Simulation summary

Measurements on CaTe (Fm-3m) at ambient pressure find an optical gap of 4.1 eV. PBE predicts that rock salt CaTe (Fm$\bar{3}$m) (external pressure of 0.5 GPa) has a computed electronic band gap of 1.53 eV.

PBE0 gives ordered ScIn$_{0.5}$Ga$_{0.5}$O$_{3}$ (R3) (R3 atomic arrangement with 100% mixed pairs) a computed electronic band gap of 5.34 eV.

HSE06@PBE predicts that ordered Sn$_{0.0625}$Ge$_{0.0625}$Si$_{0.875}$ (P$\bar{4}$2m) has a computed electronic band gap of 0.87 eV.

HSE06@PBE gives Al2SeS (P3m1) (on the lattice of Ga2SeS) a computed electronic band gap of 1.81 eV.

HSE06@PBE gives ordered GaSe$_{0.5}$S$_{0.5}$ (P$\bar{6}$m2) a computed electronic band gap of 1.87 eV.

r2SCAN gives cubic perovskite cesium cadmium fluoride (Pm-3m) (+2% isotropic strain within the (111) plane) a computed electronic band gap of 4.03 eV.

r2SCAN gives TaPb$_{2}$CGe$_{2}$ (P3m1) a computed electronic band gap of 0.00 eV.

HSE06@PBE predicts that CdAl2GeO6 (R3) (+0.75% shear strain between [1-100] and [11-20]) has a computed electronic band gap of 4.19 eV.